- Ca2NiAu3Ga4 (P-4m2), +1.2% (100) biaxial strain: r2SCAN+rVV10 volume 19.2 Å^3/atom
- La2TaNbN4O2 (Pm), in the unit cell of Y2TaNbN4O2: LAK hole eff. mass (directional harmonic avg.) 1.300 m₀
- Sn4CSi3 (Amm2), +1% (001) biaxial strain: DFT-r2SCAN computed E_g 0.00 eV
- Ti3Ru (Immm): DFT (LDA) volume 14.7 Å^3/atom
- Zr8SiC3 (R-3m), at p = 8 GPa: DFT-r2SCAN electronic density of states near the Fermi level (within about 0.4 eV) 0.511 states/eV per atom
- Ga (elemental gallium) (R-3m): DFT-PBEsol (remark: doubtful) mean carrier speed at the Fermi energy 12.76 10⁵ m/s
- Ti3AlN2 MAX phase: HSEsol volume 11.4 Å^3/atom
- Ru5Rh3 (Im-3m): AM05 (remark: doubtful) volume 13.6 Å^3/atom
- Ba2AuS2Br (R-3m): DFT-r2SCAN (remark: doubtful) hole eff. mass (directional harmonic avg.) 3.074 m₀
- MnLi4Au (Cmmm): DFT-PBEsol (remark: not the ground state) volume 15.1 Å^3/atom
- Pd2Co3In3 (P-62m): PET-OMat-S (machine-learned potential) volume 17.0 Å^3/atom
- Ni6AgAuZn4 (I4/mmm): DFT-PBEsol electronic density of states near the Fermi level (within about 0.4 eV) 0.566 states/eV per atom, arithmetic mean of the Voigt and Reuss shear moduli 58.35 GPa, VRH Young's modulus 157.6 GPa, elastic stiffness constant C11 272.5 GPa, elastic stiffness constant C12 90.22 GPa, elastic stiffness constant C13 166.7 GPa
- Mg2NaAlSe4 (I-42m): PBE0 volume 26.4 Å^3/atom
- C11H20N2O3 (P1): r2SCAN+D3(BJ) longest center-to-vertex distance in the H coordination polyhedron 1.095 Å
- Rh3NiGa2 (P-3m1), -1% [1-100] uniaxial strain: BEEF-vdW electronic density of states near the Fermi level (within about 0.2 eV) 0.803 states/eV per atom, spin polarization P close to the Fermi level -47.91 %, maximum atom-resolved spin moment 0.704 Bohr magnetons
- 33R-carborundum, at p = 8 GPa: MEAM (force field) volume 10.0 Å^3/atom; vs observed: SiC (P3m1) at ambient pressure: volume 10.35 Å³/atom (diffraction)